Within r²SCAN, Ga1 Pd3 Sr3 (C2/m, No. 12) is found to have an incompressibility of 45 GPa. Ga1 In1 La1 Y1 (F-43m, No. 216) was studied in r²SCAN, where its unscreened plasma frequency equals 3.87 eV, its rms Fermi velocity ⟨v_F²⟩^(1/2) equals 5.88 ×10⁵ m/s and its ρλ equals 21.7 ×10⁻¹⁶ Ω m². Mo1 Si2 Zr2 (P4/mbm, No. 127) was studied in r²SCAN, where its unscreened plasma frequency equals 2.48 eV, its rms Fermi velocity ⟨v_F²⟩^(1/2) equals 3.64 ×10⁵ m/s and its ρλ equals 31.2 ×10⁻¹⁶ Ω m². Au4 Co1 Sc5 (P4/mmm, No. 123) was studied in r²SCAN, where its formation energy per atom equals -0.75 eV atom⁻¹. PbSbO2Cl (Cmcm) was studied in HSE, where its computed minimum vertical gap between the valence and conduction bands equals 2.84 eV, its computed band gap with SOC equals 2.68 eV and its computed smallest direct gap including spin–orbit coupling (SOC) equals 2.68 eV. Nb1 Ni3 (Pmmn, No. 59) was studied in r²SCAN, where its interband part of Im ε(ω) at a photon energy of 3 eV equals 28 and its interband part of Im ε(ω) at a photon energy of 5 eV equals 10. Within r²SCAN, La3 Pd2 Zn9 (Immm, No. 71) is found to have an electron occupation of the 5d subshell per lanthanum atom of 2.9, an occupied La 5d band centre relative to E_F of -2.21 eV, an electron occupation of the 4f subshell per lanthanum atom of 0.2, an occupied La 4f band centre relative to E_F of -1.52 eV, an electron occupation of the 4d subshell per palladium atom of 9.4 and an occupied Pd 4d band centre relative to E_F of -3.09 eV. When La3Co4Sn13 (Pm-3n) is measured, the volume is 22.42 Å³/atom (diffraction). Remeika phase La3Co4Sn13 was studied in r²SCAN, where its mean atomic volume equals 22.4 Å³/atom. Within r²SCAN, Ca3Rh (Pnma) is found to have a width of the hyperbolic frequency range of 0.00 eV and an average interband ε₂ between 800 and 2500 nm of 32. Rb2AgAlSb2 (Ibam) was studied in r²SCAN+rVV10, where its convex hull distance ΔE_hull equals 5 meV atom⁻¹, its E_coh per atom equals 2.80 eV atom⁻¹, its theoretical density equals 4.85 g/cc and its formation energy with SOC equals -0.441 eV atom⁻¹. HfMoSn4 (I4/mcm) was studied in r²SCAN, where its abs(C_Q) for Mo equals 1.47 MHz, its position of the highest-frequency peak in the molybdenum NQR spectrum equals 0.442 MHz, its main component V_zz of the EFG tensor at Sn equals -18.0 ×10²¹ V/m² and its η_Q(Sn) equals 0.35. Within r²SCAN+rVV10, Ba2RhCu (P63/mmc) is found to have a main component V_zz of the EFG tensor at Ba of -5.91 ×10²¹ V/m², a η_Q(Ba) of 0.00, an abs(C_Q) for Ba of 33.7 MHz, a position of the highest-frequency peak in the barium NQR spectrum of 16.9 MHz, a main component V_zz of the EFG tensor at Rh of 6.37 ×10²¹ V/m² and a η_Q(Rh) of 0.00.